Compound  Space group  Case  Method  Remark  Electron affinity χ [eV]  lab value
β-GaAlO₃  C2/m, monoclinic  (100) facet, 11.8 Å film  DFT (PBE)  -  3.9  -
chalcopyrite CdGeAs₂  -  (110) facet, 12.6 Å film  HSEsol  -  4.2  -
AgLiS  Cmcm  (100) surface, 4.5 Å film  DFT (LDA)  -  3.5  -
monoclinic Ge₂NPO  Cc, monoclinic  (010) facet, 9.3 Å film  HSE06@PBE  -  4.1  -
2H-SiC  P6₃mc, hexagonal  (10-10) facet, 13.4 Å film, hydrogen-capped  HSE06@PBE  -  1.9  -
Ga2AlAsSb2  Imm2  (100) surface, 8.6 Å film  PBE+D3(BJ)  -  4.1  -
Hf6S10TeSe  -  sheet  DFT (r2SCAN)  -  5.0  -
hawleyite (CdS)  -  (110) facet, 8.4 Å film  rSCAN  -  4.3  CdS (P63mc): electron affinity 4.8 eV (single crystal, photoemission)
monoclinic SnGe₂Te₃  Cm, monoclinic  (010) facet, 6.5 Å film  DFT (PBE)  -  4.3  -
monoclinic Cd₂MgC₃N₆  C2/m, monoclinic  (010) facet, 5.2 Å film  DFT (r2SCAN)  -  2.5  -
GeSi2C2Sn  P3m1  (11-20) surface, 3.5 Å film  DFT (PBEsol)  -  4.2  -
Pb3CdTe4  C2/m  (100) surface, 21.9 Å film  DFT (PBEsol)  -  3.6  -
Hg2ZnTe3  -  (010) film, about 13 Å thick ({110} on the underlying cubic axes), with S for the outermost Te  RPBE+D3  -  4.5  -
monoclinic BiSbSe₃  C2/m, monoclinic  two-dimensional crystal, 1 layer  PBE+D3(BJ)  -  4.8  -
ZrO₂  -  slab cut parallel to the (001) plane, about 8 Å thick, with Se for the outermost O  DFT (PBE)  -  5.0  -
tetragonal LiO₄I  I4₁/a, tetragonal  two-dimensional crystal, 1 layer  PBE+D3(BJ)  -  6.0  -
ZrNBr  -  two-dimensional crystal  DFT (PBE)  -  4.5  -
alpha-MgH₂  P4₂/mnm, tetragonal  (100) facet, 6.8 Å film  DFT (PBE)  -  2.7  -
ZnS  -  slab cut parallel to the (10-10) plane, about 13 Å thick, with O for the outermost S  HSE06@PBE  -  3.7  -
MoSeTe  -  two-dimensional crystal  DFT (PBE)  doubtful  3.8  -
orthorhombic Ta₂O₅  Cmmm, orthorhombic  (010) facet, 6.5 Å film  DFT (PBEsol)  -  3.8  Ta2O5 (phase not stated): electron affinity 3.3 eV
rock-salt SrTe  Fm-3m  (110) surface, 9.4 Å film  HSE06+D3(BJ)  -  2.2  SrTe (Fm-3m): electron affinity 2.4 eV (temperature dependence of conductivity and thermionic emission)
trigonal HgCdTe₂  P3m1, trigonal  (11-20) facet, 11.5 Å film  hybrid DFT (HSE06)  -  4.0  -
rhombohedral Pb₅SSe₂Te₂  R3m, rhombohedral  (11-20) facet, 6.6 Å film  vdW-DF-C09  -  4.0  -